Simulation summary

compound	space group	system	experiment	functional	one-shot GW band gap [eV]
InCl3	C2/m	-	-	derived from G0W0@r2SCAN	6.08
InZrCl<sub>4</sub>F	C2/m	-	-	derived from G0W0@r2SCAN	4.45
Nb<sub>2</sub>TeSI<sub>2</sub>	Imm2	gap: G0W0, wavelength: 1064, thickness: 500	-	derived from G0W0@r2SCAN	0.68
ordered GeTe<sub>0.5</sub>Se<sub>0.5</sub>	P6<sub>3</sub>mc	-	-	derived from G0W0@r2SCAN	0.39
antifluorite Mg<sub>2</sub>Ge	Fm-3m	-	band gap 0.57 eV (CaF2 type, indirect, optical)	derived from G0W0@r2SCAN	0.76
BaGaSnH	P3m1	-	-	derived from G0W0@r2SCAN	0.79
ordered SnTe<sub>0.5</sub>Se<sub>0.5</sub>	P2<sub>1</sub>/m	gap: G0W0, wavelength: 1064, thickness: 500	-	derived from G0W0@r2SCAN	0.43
CaLa<sub>2</sub>GeCl<sub>4</sub>	P-3m1	-	-	derived from G0W0@r2SCAN	0.78
NaTaTe<sub>2</sub>	P6<sub>3</sub>/mmc	-	-	derived from G0W0@r2SCAN	0.79
La<sub>2</sub>TiO<sub>3</sub>S<sub>2</sub>	Cm	-	-	derived from G0W0@r2SCAN	3.67
rhombohedral AlTiO3I	No. 148	-	-	derived from G0W0@r2SCAN	3.35
rhombohedral GeSe	R3m	-	GeSe (Pnma): band gap 1.0 eV (single crystal, optical absorption)	derived from G0W0@r2SCAN	0.64
zinc blende Sn<sub>0.5</sub>Si<sub>0.5</sub>	-	-	-	derived from G0W0@r2SCAN	1.16
monoclinic LuAs2P3	No. 11	gap: G0W0, wavelength: 1064, thickness: 500	-	derived from G0W0@r2SCAN	0.61
NaSnTeI	Pmm2	-	-	derived from G0W0@r2SCAN	0.91